Simulation summary

V2HfN3 in No. 164 was studied in GGA-PBEsol, where its crystal density equals 9.457 g/cm3, its mean nearest-neighbour distance equals 2.095 angstrom, its unit cell dimension a equals 3.013 angstrom, its c lattice constant equals 7.202 angstrom and its V-site bond length averaged over the 6 nearest neighbours equals 2.078 angstrom.
Ru3MoZr2Si3 in No. 38 (ε_[100] = -1%, uniaxial) was studied in r2SCAN meta-GGA, where its maximum first-shell Si–neighbour separation r_max equals 2.792 angstrom and its average lateral strain equals 0.377 %.
CaTiO3 in P4mm was studied in r2SCAN+SOC, where its volume equals 11.7 Å³ per atom. Measurements on CaTiO3 (Pnma) find a volume of 11.17 Å³/atom (298 K, diffraction).
HgZn3S2Te2 in P3m1 (-3% biaxial strain in the (0001) plane) was studied in GGA-PBEsol, where its volume equals 24.1 Å³ per atom.